Calculated properties

crystal; space group; experiment; functional; result
LuMoO4; P2/c; -; r2SCANh; "largest atomic moment 0.46 μB; magnetisation 0.00 T; lead of parallel spins over the best other order -7 meV per magnetic atom"
CaCu2O4; I41/a; -; Boltzmann equation in r2SCAN; "share of the lattice thermal conductivity that is tunnelling between modes at 300 K by the Boltzmann equation in r2SCAN 1.96 %; ratio of the lattice thermal conductivity in r2SCAN at 300 K in the best direction to that in the worst 1.33; lattice thermal conductivity in r2SCAN at 300 K in the worst direction 15.01 W/(m K); mean width of the phonons, as a share of their frequency, in r2SCAN at 300 K 1.0 %; mean lattice thermal conductivity at 300 K by the Boltzmann equation in r2SCAN 16.67 W/(m K)"
AgF6Zr; I4/m; -; DFT-HSE06; volume 18.8 Å³/atom
langasite-type Ba3Ga3NbO14Si2; -; -; DFT-r2SCAN; lattice thermal conductivity in r2SCAN at 300 K in the best direction 3.55 W/(m K)
AlInLi2Te4; I-4; -; phonons at Γ and the response to a field (r2SCAN+rVV10); "static permittivity, as AMSET was given it 8.4; polar phonon's effective energy 26 meV"
KTa2Te4; Pmm2; -; r2SCAN+rVV10; energy of formation -0.59 eV/atom
infinite-layer SrFeO2; P4/mmm; -; DFT-r2SCAN; energy of formation -2.24 eV/atom
Ba2NiO6Ru; P63/mmc; -; DFT-r2SCAN; net moment 0.00 μB/atom
rock-salt NiO(1 0 0); -; NiO (Fm-3m): ionisation energy = 5.4 eV; DFT-r2SCAN; ionization energy 4.78 eV
GeO6Si2; C2/c; -; an optimally tuned hybrid (PBE-based, with a spin-orbit correction); calculated excess of the least direct gap over the band gap, by the optimally tuned hybrid 0.10 eV
CoTa2; I4/mcm; superconducting temperature = 0.82 K (C16); isotropic Eliashberg theory in r2SCAN; superconducting temperature by isotropic Eliashberg theory in r2SCAN 1.6 K
GaS; R-3m; GaS (P63/mmc): thermal conductivity = 10 W/(m K) (single crystal, in the basal plane, 295 K, steady-state heat flow); r2SCAN+rVV10; "lattice thermal conductivity along a at 300 K by the Boltzmann equation in r2SCAN 33.02 W/(m K); lattice thermal conductivity along b at 300 K by the Boltzmann equation in r2SCAN 33.02 W/(m K); lattice thermal conductivity along c at 300 K by the Boltzmann equation in r2SCAN 2.70 W/(m K); free path beyond which half of the heat is carried at 300 K by the Boltzmann equation in r2SCAN 97.5 nm; mean lattice thermal conductivity with one isotope of each element at 300 K by the Boltzmann equation in r2SCAN 24.09 W/(m K); share of the heat-carrying phonons' scattering that is by four-phonon collisions at 300 K by the Boltzmann equation in r2SCAN 10.8 %"